Crystal	Space group	Case	Functional	Remark	Result	measured
W3O8	Cmmm	-	r2SCAN+U+rVV10	-	maximum on-site magnetic moment 0.52 μB; μ_0M_s 0.06 T; abs(P(EF)) 21 %; E(lowest non-FM order) − E(FM) 180.3 meV per magnetic atom	-
Pd7Hf2Ta2Se12	C2/m	spin polarisation off	r2SCAN+rVV10	-	V/N 21.1 Å3/atom	-
LuFe6Co4Si2	Immm	-	r2SCAN meta-GGA	-	V/N 12.5 Å3/atom	-
Zr2CuSi	Pmc2_1	-	r2SCAN meta-GGA	-	magnetic moment 0.00 μ_B/atom	-
MnFe2NiAl2	Amm2	-	DFT (PBEsol)	-	V/N 11.3 Å3/atom	-
NbSeF2	P4/mmm	-	r2SCAN+rVV10	-	enthalpy of formation -2.35 eV/atom	-
Ag3Sn6As	R3m	-	r2SCAN meta-GGA	-	ρ 6.53 g cm⁻³; energy relative to competing phases 189 meV atom⁻¹; E_coh 2.93 eV/atom; density of states at the Fermi level 0.40 per eV per atom	-
NaAgSn2F10·2H2O	P1	-	HSE06 hybrid DFT	-	computed min. direct gap 4.19 eV; computed SOC-corrected band gap 3.97 eV	-
Nb2VS4	Pmmn	-	r2SCAN+rVV10	-	computed bandgap 0.00 eV	-
Mn3CoSb5	P3m1	-	r2SCAN+rVV10	the magnetic order is undecided	magnetic moment 1.31 μ_B/atom	-
CoGaNbO6	P212121	-	r2SCAN+U	-	enthalpy of formation -1.93 eV/atom	-
MnTe2O5	P42/nbc	-	r2SCAN+U	-	V/N 15.7 Å3/atom	volume 15.85 Å³/atom (diffraction)